Simulation summary

orthorhombic ScNbO₄ (space group Cmmm), +1.5% uniaxial strain parallel to [100] | DFT-HSE06 | calculated band gap 3.41 eV; vs measured: ScNbO4 (P2/c): optical gap 4.8 eV (from a fit with excitons, not a Tauc plot, at room temperature, by diffuse reflectance, on a powder)
monoclinic IrPtGeSi (space group Pm), biaxially strained by -1% in the (010) plane | DFT-PBE | calculated band gap 0.00 eV
fluorite-type SrCl₂ | HSE06+D3(BJ)-ATM | calculated band gap 6.75 eV; vs measured: band gap 7.5 eV (Cl K and L2)
zincblende CdS (space group F4̄3m) | GW (G0W0 from PBE) | calculated band gap 1.93 eV; vs measured: band gap 2.42 eV (sphalerite, 298 K)
hexagonal Hf₂PbC (space group P6₃/mmc) | WC | calculated band gap 0.00 eV
β-PdZn (space group P4/mmm), -0.8% uniaxial strain parallel to [001] | PBE+SOC | calculated band gap 0.00 eV
rhombohedral Pb₂ZrSnO₆ (space group R3m) | DFT-PBEsol | calculated band gap 2.95 eV
alpha-cristobalite-like CO₂ | GW (G0W0 from PBE) | calculated band gap 9.68 eV
Ge5Si3 (space group Pmm2), +0.75% uniaxial strain along [100] | GFN1-xTB (tight binding) | calculated band gap 0.32 eV
PbHfO3 (space group Pm-3m), on the lattice of PbTiO3 | DFT-HSE06 | calculated band gap 3.51 eV; vs measured: unstrained PbHfO3 (perovskite, Pbam): band gap 3.4 eV (optical measurement)
orthorhombic Si₇C₉ (space group Pmm2) | DFT (LDA) | calculated band gap 0.00 eV
rhombohedral Mg₂SnGeO₆ (space group R3), +2.25% [0001]/[112̄0] shear strain | HSE06@PBE | calculated band gap 4.63 eV
tetragonal Ba₂ZrPbO₆ (space group P4/mmm), -1.5% uniaxial strain parallel to [001] | GLLB-SC | calculated band gap 1.73 eV
Ba2InNbO6 (space group Fm-3m) | HSEsol | calculated band gap 5.16 eV
GaAl2N2As (space group P3m1) | HSE03 | calculated band gap 0.00 eV
alpha-quartz SiO2 (space group P3121) | GW (G0W0 from PBE) | calculated band gap 8.83 eV; vs measured: band gap 9.0 eV (quartz, approximate)
Sn2Sb2Te5 (space group R3m) | rev-vdW-DF2 | calculated band gap 0.00 eV
TiSiC2 (space group P3m1), P3m1 order with 38% unlike pairs | DFT-HSE06 | calculated band gap 1.50 eV
rhombohedral PbMgSSe (space group R3m), P = 6 GPa | HSE06@PBE (remark: doubtful: the step to a band edge, which was taken from another method's bands, may not hold here) | calculated band gap 2.13 eV
orthorhombic ZnSiO₃ (space group Ibam), Ibam starting geometry | HSE06@PBE | calculated band gap 5.44 eV
triclinic ScInSiGeO₇ (space group P1), biaxially strained by +2.4% in the (001) plane | r²SCANh | calculated band gap 4.75 eV
monoclinic In₂BAlN₄ (space group Cm) | DFT (LDA) | calculated band gap 0.77 eV
monoclinic HfTi₇Si₈ (space group Cm) | DFT (LDA) | calculated band gap 0.00 eV
orthorhombic InGaTe₂ (space group I222), P = 4 GPa | mBJ | calculated band gap 0.00 eV